Crystal & Space group & System & expt. & Theory & Remark & Result \\
\hline
zirconium monogermanide (ZrGe) & P6$_3$/mmc & - & - & HISS+SOC & doubtful: it includes the strain energy of another functional's geometry & relative energy vs. the Fm-3m polymorph 183.0 meV atom⁻¹ \\
CaMn$_2$P$_2$ & P-3m1 & - & ordered moment 4.2 μB (for Mn, give or take 0.5, at a low temperature, by neutron diffraction, on a single crystal) & HISS & - & maximum site-projected spin moment 4.572 μB \\
Ta2O5 & Cmmm & - & - & PBEsol+D3(BJ)-ATM & without LO-TO splitting & highest optical phonon frequency at Γ 861 cm⁻¹ \\
YScIrZn & F-43m & - & - & LAK & - & computed bandgap energy 0.00 eV \\
Ba$_2$TlTaO$_6$ & Fm-3m & -1.6% [001] uniaxial strain & - & r²SCANh & - & computed bandgap energy 3.82 eV \\
AgSbF6 & R-3 & - & - & DFT-PBEsol & - & lowest zone-center optical phonon frequency (negative if imaginary) 50.03 cm⁻¹ \\
Ti$_5$WGa$_2$ & I4/mmm & - & - & DFT-PBEsol & - & electrical resistivity at 300 K 69.9 uOhm cm \\
Pb3ZnSTe2Se & Pm & - & - & PET-OMAD-S (machine-learned potential) & - & bulk modulus B 29 GPa \\
CsBiTe$_2$ & R-3m & - & - & DFT-PBEsol & - & electron effective mass 0.14 mₑ \\
Ca$_3$AgMg$_2$ & P4/mmm & - & - & GAM & - & density of states within about 0.2 eV of the Fermi energy 0.796 states/eV per atom \\
Ba4CaTe5 & I4/mmm & +0.8% biaxial strain in the (110) plane & - & DFT-HSE06 & - & ε$_⊥$ (normal to the (110) plane) -0.226 % \\
SrCaMgAsP & Cmc2$_1$ & - & - & DFT-PBEsol & - & average volume per atom 24.9 Å3/atom \\
CdHg$_4$Te$_5$ & R3m & - & - & DFT-HSE06 & - & formation energy per atom -0.35 eV per atom \\
Sr2GaNbO6 & I4/m & - & band gap 3.8 eV (powder, diffuse reflectance) & DFT-HSE06 & - & computed bandgap energy 4.96 eV \\
Ag$_2$SiS$_3$ & Cc & at 2 GPa & - & DFT-HSE06 & - & computed minimum direct band gap 2.612 eV \\
copper germanium telluride (Cu$_2$GeTe$_3$) & Imm2 & -0.75% [001] uniaxial strain & - & PET-OMat-S (machine-learned potential) & - & average volume per atom 27.5 Å3/atom \\